{"formula": "KI", "sg": "Fm-3m", "case": "(100) surface", "xc": "r²SCAN+rVV10", "ionization potential (IP) [eV]": 5.96, "measured": "KI (Fm-3m): ionisation energy = 7 eV (approximate intrinsic photoelectric threshold, photoemission threshold)"}
{"formula": "calciotantite (CaTa4O11)", "case": "(11-20) surface", "xc": "r2SCAN meta-GGA", "ionization potential (IP) [eV]": 7.40}
{"formula": "cubic BP", "case": "(1 1 0) surface", "xc": "r2SCAN meta-GGA", "ionization potential (IP) [eV]": 5.68}
{"formula": "NaCl-type SnSe", "case": "(1 0 0) surface", "xc": "r²SCAN+rVV10", "ionization potential (IP) [eV]": 4.02, "measured": "SnSe (orthorhombic (GeS-type, Pnma)): ionisation energy = 4.92 eV ((100) face, XPS secondary cut-off)"}
{"formula": "Pd2OCl2", "sg": "I41/amd, tetragonal", "case": "(1 1 0) surface", "xc": "r²SCAN+rVV10", "ionization potential (IP) [eV]": 6.71}
{"formula": "zinc blende GaP", "sg": "F-43m, cubic", "case": "(1 1 0) surface", "xc": "r2SCAN meta-GGA", "ionization potential (IP) [eV]": 5.54, "measured": "ionisation energy = 6.01 eV ((110) face)"}
{"formula": "NaCl-type MnTe", "case": "(1 0 0) surface", "xc": "r²SCAN+rVV10", "ionization potential (IP) [eV]": 4.58, "measured": "MnTe (P63mc): ionisation energy = 5 eV (film, UPS work function plus XPS valence-band maximum)"}
{"formula": "alpha-BeH2", "sg": "Ibam, orthorhombic", "case": "(1 1 0) surface", "xc": "r2SCAN meta-GGA", "ionization potential (IP) [eV]": 7.68}
{"formula": "layered perovskite K2NiF4", "case": "(0 0 1) surface", "xc": "r²SCAN+U", "ionization potential (IP) [eV]": 5.71}